{"compound": "Mo2SiGe", "space_group": "Amm2, orthorhombic", "method": "PET-OMAD-S (machine-learned potential)", "formation energy [eV per atom]": -0.19}
{"compound": "HgPbS2", "space_group": "P3m1, trigonal", "method": "HISS", "calculated smallest direct gap [eV]": 1.601, "hole mass (harmonic mean over directions) [m_e]": 0.368}
{"compound": "Zn2Ag2Cd4SrBa", "space_group": "Amm2, orthorhombic", "method": "HSE06", "formation energy [eV per atom]": -0.23}
{"compound": "PbRu2O6", "space_group": "P-31m", "method": "GAM", "volume [Å³ per atom]": 14.1}
{"compound": "Hf2AlC", "space_group": "R3m", "method": "HSE06", "volume [Å³ per atom]": 16.6}
{"compound": "Sn2CrTiO8", "space_group": "Immm, orthorhombic", "method": "GGA-PBEsol", "bulk modulus [GPa]": 215}
{"compound": "Ru", "system": "-2% uniaxial strain along [1-100]", "method": "GGA-PBEsol", "remark": "without LO-TO splitting", "highest zone-center phonon [cm⁻¹]": 263}
{"compound": "RhKSe2", "space_group": "R3m, rhombohedral", "system": "+3% biaxial strain in the (0001) plane, other dimensions held", "method": "HSE12", "remark": "without LO-TO splitting", "highest zone-center phonon [cm⁻¹]": 247}
{"compound": "CuBiIn4", "space_group": "P4/mmm", "method": "GGA-PBEsol", "volume [Å³ per atom]": 25.7}
{"compound": "PtCuRh4Sc2B2", "space_group": "I4/mmm, tetragonal", "method": "LDA", "formation energy [eV per atom]": -0.67}
{"compound": "Sr2CdO3", "space_group": "P-3m1", "system": "on the lattice of Ca2CdO3", "method": "DD-RSH-CAM", "calculated smallest direct gap [eV]": 5.945}
{"compound": "AgTiF6", "space_group": "P-1, triclinic", "system": "+1.5% biaxial strain in the (001) plane", "method": "HISS", "volume [Å³ per atom]": 16.3, "experiment": "unstrained AgTiF6 (P-1): volume = 14.10 Å³/atom (diffraction)"}
{"compound": "IrLaAsO", "space_group": "P4/nmm, tetragonal", "method": "HSE06", "remark": "doubtful: it includes the strain energy of another functional's geometry", "formation energy [eV per atom]": -2.01}
{"compound": "CaRhAl", "space_group": "P-62m", "method": "HISS", "density of states within about 0.2 eV of the Fermi level [states/eV per atom]": 0.341}
{"compound": "Ga5As4Sb", "space_group": "Imm2, orthorhombic", "system": "on the lattice of Al5As4Sb", "method": "PET-OMAD-S (machine-learned potential)", "lowest optical phonon at the zone centre (negative if imaginary) [cm⁻¹]": 55.96}
{"compound": "Zr2SSeTe2", "space_group": "P3m1, trigonal", "method": "rVV10", "elastic constant C33 [GPa]": 39.52, "elastic constant C44 [GPa]": 10.43, "Poisson's ratio (Hill average)": 0.258}
{"compound": "Al6RhRu5", "space_group": "P4/mmm, tetragonal", "method": "LAK", "remark": "doubtful: it includes the strain energy of another functional's geometry", "formation energy [eV per atom]": -0.82}
{"compound": "MoGe2", "space_group": "P6222, hexagonal", "method": "MACE-MPA-0 (machine-learned potential)", "formation energy [eV per atom]": -0.13}
{"compound": "Ca6SeTe5", "space_group": "C2/m, monoclinic", "method": "r²SCAN", "formation energy [eV per atom]": -1.98}
{"compound": "Zn2CuZr3", "space_group": "P4/mmm, tetragonal", "method": "LDA (VWN)", "density of states within about 0.2 eV of the Fermi level [states/eV per atom]": 0.805}
{"compound": "B4PAsSb2", "space_group": "Amm2, orthorhombic", "system": "+0.75% biaxial strain in the (010) plane", "method": "GGA-PBEsol", "calculated smallest direct gap [eV]": 0.640}
{"compound": "yuanjiangite (SnAu)", "system": "+0.5% uniaxial strain along [0001]", "method": "GAM", "calculated band gap [eV]": 0.00, "experiment": "unstrained SnAu (B8_1, P63/mmc): band gap = 0 eV (a metal, no gap)"}
{"compound": "Al5P4As", "space_group": "I-4m2, tetragonal", "system": "at 4 GPa", "method": "DD-RSH-CAM", "calculated band gap [eV]": 2.31}
{"compound": "AlGa3Sb2As2", "space_group": "P3m1", "system": "at 4 GPa", "method": "PBEsol+D3", "calculated band gap [eV]": 0.00}